Computed values

When YScH2Br4 (space group Pm) is calculated with r2SCAN+rVV10, the cell volume per atom is 21 A^3/atom.
When hexagonal lithium fluorosulfonate (space group P6_3, no. 173) is calculated with r²SCAN, the cell volume per atom is 18 A^3/atom. When LiSO3F (C2/m) is measured, the volume is 13.50 Å³/atom (diffraction).
We ran r²SCAN on monoclinic HK2O4Ta (space group Cm, no. 8) and found that its cell volume per atom is 14 A^3/atom.
We ran r²SCAN on orthorhombic Co2Si3Ta3 (space group Cmcm, no. 63) and found that its cell volume per atom is 14 A^3/atom.
When monoclinic BiCsO2 (space group C2/c, no. 15) is calculated with r2SCAN+rVV10, the cell volume per atom is 23 A^3/atom.
We ran r2SCAN+U on Ra5Mn2O9 (space group Imm2) and found that its cell volume per atom is 17 A^3/atom.
When Bi2BrCl5 (space group P1) is calculated with PBE, the cell volume per atom is 39 A^3/atom.
We ran r2SCAN+rVV10 on orthorhombic CoGa3GdZn (space group Cmcm, no. 63) and found that its cell volume per atom is 16 A^3/atom.
We ran r²SCAN on orthorhombic LiO4RhSi (space group Pnma, no. 62) and found that its cell volume per atom is 10 A^3/atom.
We ran r2SCAN+rVV10 on orthorhombic NiS3Se2Ta2 (space group Cmc2_1, no. 36) and found that its cell volume per atom is 21 A^3/atom.
We ran PBE on cubic H4Li2Zn (space group Fd-3m, no. 227) and found that its cell volume per atom is 9 A^3/atom.
When orthorhombic B2Li2Se5 (space group Cmcm, no. 63) is calculated with PBE, the cell volume per atom is 24 A^3/atom. In the lab, B2Li2Se5 (C2/c) shows a volume of 18.25 Å³/atom (diffraction).
When orthorhombic AuMg2 (space group Pnma, no. 62) is calculated with r²SCAN, the cell volume per atom is 19 A^3/atom. Experiment gives it a volume of 19.01 Å³/atom (diffraction).
We ran r²SCAN on HgNiF6 (space group R-3) and found that its cell volume per atom is 11 A^3/atom.
We ran r²SCAN on monoclinic LiN3Zn4 (space group Cm, no. 8) and found that its cell volume per atom is 11 A^3/atom.
When orthorhombic manganese carbodiimide (space group Pnnm, no. 58) is calculated with r²SCAN, the cell volume per atom is 11 A^3/atom.